DFT results

Formula	Space group	System	Method	Remark	Result	expt.
LaHg$_2$	P6/mmm, No. 191	-	DFT-PBEsol	without LO-TO splitting	ω$_{max}$(Γ) 120 cm^-1	-
HfNb$_7$N$_8$	P2/m, No. 10	-	DFT-PBE	doubtful: it includes the strain energy of another functional's geometry	formation energy -1.1 eV atom⁻¹	-
potassium hexafluorobismuthate (KBiF6)	P42/mcm	-	WC	-	volume 18 Å³ per atom	KBiF6 (P-4c2): volume = 17.33 Å³/atom (diffraction)
GeSi5N8	Pm	-1% biaxial strain in the (001) plane	GFN1-xTB (tight binding)	-	reciprocal of the direction-averaged inverse hole effective mass 1.869 mₑ; strain-induced change in total energy 2.343 meV per atom; mean in-plane normal stress in the tension-positive convention -3.272 GPa	-
w-BN	P6$_3$mc, No. 186	(10$\bar{1}$0) in-plane biaxial strain of +1.5%, no out-of-plane cell relaxation	GW (G0W0 from PBE)	-	calculated E$_{gap}$ 6.8 eV	unstrained BN (phase not stated): band gap = 6.0 eV (indirect)
HfZrN$_2$	P4/mmm, No. 123	(001) in-plane biaxial strain of +1.6%, no out-of-plane cell relaxation	DFT-PBE	-	lowest optical phonon frequency at Γ (imaginary shown as negative) 165.2 cm^-1	-
Mo$_2$Pt$_3$Pd	Pmm2, No. 25	under biaxial strain of -1% in the (001) plane	EAM (force field)	-	strain-induced change in total energy 2.543 meV per atom; mean in-plane normal stress in the tension-positive convention -2.656 GPa	-
Cd5ZnS5Se	P2	+3% uniaxial strain along [001]	DFT-r2SCAN	-	distance from Zn to its farthest first-shell neighbor 2.362 Å; mean transverse strain ε$_{trans}$ -1.178 %	-
CdZnGa$_4$O$_8$	F$\bar{4}$3m, No. 216	external pressure of 20 GPa	GFN1-xTB (tight binding)	-	volume 10 Å³ per atom	-
BiSb$_6$	C2/m, No. 12	-	DFT-PBEsol	-	volume 29 Å³ per atom	-
Ti$_2$InC MAX phase	-	external pressure of 3 GPa	PW91	-	volume 15 Å³ per atom	-
CdAl2O4	R3m	-	HSE06@PBE	-	calculated lowest direct bandgap 4.316 eV	-